1. C (space group R-3m): rev-vdW-DF2 atomic volume 8.9 A^3/atom [experimental value: C (Fd-3m): volume = 5.67 Å³/atom (323 K, diffraction)]
2. zinc telluride (ZnTe), (001) in-plane biaxial strain of -1.2%: HSE calculated lowest direct bandgap 2.275 eV [experimental value: unstrained ZnTe (cubic, F-43m): band gap = 2.25 eV (300 K)]
3. half-Heusler TiNiSi: GGA-PBE atomic volume 14.5 A^3/atom [experimental value: TiNiSi (Pnma): volume = 13.19 Å³/atom (diffraction)]
4. ε-iron monosilicide: PET-OMAD-S (machine-learned potential) average lattice thermal conductivity at 300 K 15.44 W m-1 K-1, average lattice thermal conductivity of the isotopically pure crystal at 300 K 15.64 W m-1 K-1 [experimental value: thermal conductivity = 10 W/(m K) (298 K)]
5. beryllium hydride (BeH2) (space group P4_2/mnm): PET-OMAD-S (machine-learned potential) elastic stiffness constant C11 100.2 GPa, elastic stiffness constant C12 101.7 GPa, elastic stiffness constant C13 56.32 GPa, elastic stiffness constant C33 228.5 GPa, elastic stiffness constant C44 50.92 GPa
6. NbRu2Al intermetallic (space group Fm-3m): DFT-LDA density of states N(E) averaged over approximately E_F ± 0.2 eV 0.092 states/eV per atom
7. ordered SrTe0.25Se0.75 (space group Pm-3m): GGA-PBEsol static dielectric constant 12.6
8. aluminum antimonide (AlSb), uniaxial [110] strain of +3%: SevenNet-0 (machine-learned potential) atomic volume 30.5 A^3/atom [experimental value: unstrained AlSb (F-43m): volume = 28.86 Å³/atom (diffraction)]
9. sodium indium selenide NaInSe2 (space group R-3m), (0001) in-plane biaxial strain of -1.2%: GGA-PBEsol strain perpendicular to the (0001) plane 0.871 %
10. ordered In0.5Al0.5P (space group P3m1): SCAN atomic volume 22.8 A^3/atom
11. galena (lead sulfide), (001) in-plane biaxial strain of +1.2%: DFT-LDA ΔE vs. the undeformed cell 3.421 meV per atom, mean in-plane stress σ_∥ (positive = tensile) 1.855 GPa
12. Ge1 Hf1 N2 (space group P-6m2): r²SCAN (remark: doubtful) density of states N(E) averaged over approximately E_F ± 0.2 eV 0.170 states/eV per atom, Fermi velocity averaged over the Fermi surface 2.363 10⁵ m/s
13. Al2Ir (space group P4/mmm): DFT-LDA formation enthalpy -0.66 eV/atom
14. aluminum nitride (AlN), uniaxial [11-20] strain of -0.75%: GGA-PBEsol aggregate compressional wave velocity V_P 10.57 km/s, v_t (polycrystal) 6.056 km/s, Debye temperature from elastic constants 916.6 K [experimental value: unstrained AlN (P63mc): longitudinal speed of sound = 11350 m/s; unstrained AlN (hexagonal, P63mc): Debye temperature = 903 K (from elastic constants, from single-crystal elastic constants); unstrained AlN (wurtzite, P63mc): transverse speed of sound = 6333 m/s]
15. indium aluminum nitride In2AlN3 (space group I-4m2): PBEsol+D3 m_e* 0.09 m₀
16. 2H-CuInO2 (space group P63/mmc), at 2 GPa: HSE calculated bandgap energy 1.76 eV
17. gallium arsenide (GaAs), uniaxial [110] strain of +1.2%: GGA-PBEsol mass per unit volume 5.184 g/cm^3, average nearest-neighbor distance 2.464 Å, minimum distance from As to its nearest neighbors 2.464 Å, maximum first-shell bond length around arsenic 2.474 Å, mean ε_trans -0.292 % [experimental value: unstrained GaAs (F-43m): density = 5.32 g/cm³ (semi-insulating)]
18. In4SbAs3 (space group P-43m): GGA-PBEsol atomic volume 29.8 A^3/atom
19. L12 Ni3Sn (space group Pm-3m): GGA-PBEsol (remark: doubtful: the average over energy may be far from the value at the Fermi level itself, and can even change the other way) density of states N(E) averaged over approximately E_F ± 0.2 eV 0.701 states/eV per atom
20. half-Heusler YNiSb: PET-OMAD-S (machine-learned potential) (remark: without LO-TO splitting) highest optical phonon frequency at Γ 201 1/cm
21. cadmium chloride (CdCl2) (space group R-3m): PET-MAD-S 1.6+D3(BJ) (machine-learned potential) atomic volume 24.7 A^3/atom [experimental value: volume = 24.94 Å³/atom (diffraction)]
22. silver (Ag), (001) in-plane biaxial strain of +0.75%: PBEsol+SOC (remark: doubtful: the k-mesh, or the interpolation on it, may be too coarse) atomic volume 16.6 A^3/atom [experimental value: unstrained Ag (Fm-3m): volume = 16.87 Å³/atom (diffraction)]
23. hexagonal close-packed zinc: r²SCAN atomic volume 14.3 A^3/atom [experimental value: volume = 15.21 Å³/atom (diffraction)]
24. NbTaMo intermetallic (space group I4mm): RPBE density of states N(E) averaged over approximately E_F ± 0.2 eV 0.957 states/eV per atom, Fermi velocity averaged over the Fermi surface 4.878 10⁵ m/s